DFT results

Compound; Symmetry; System; Method; Volume [Å³ per atom]; measured
Na3As-type Na₃Sb; -; under 4 GPa pressure; hybrid DFT (HSE06); 25; Na3Sb (P63/mmc) at ambient pressure: volume = 29.48 Å³/atom (diffraction)
Ta₃N₅; Cmcm, no. 63; -; DFT-PBEsol; 13; volume = 12.82 Å³/atom (diffraction)
Cu₂InGaSeS₃; Cm, no. 8; -; DFT-PBEsol; 20; -
NbRu5; P-62m; -; DFT (r2SCAN); 14; -
NaLiAgP; F-43m; -; PBEsol+D3(BJ); 15; -
Ti₄AuAg; P4/mmm, no. 123; -; DFT (r2SCAN); 17; -
CuGeNS; P63mc; -; SevenNet-0 (machine-learned potential); 20; -
Ni₃V₂O₈; Cmce, no. 64; -; MACE-MPA-0 (machine-learned potential); 11; volume = 10.65 Å³/atom (diffraction)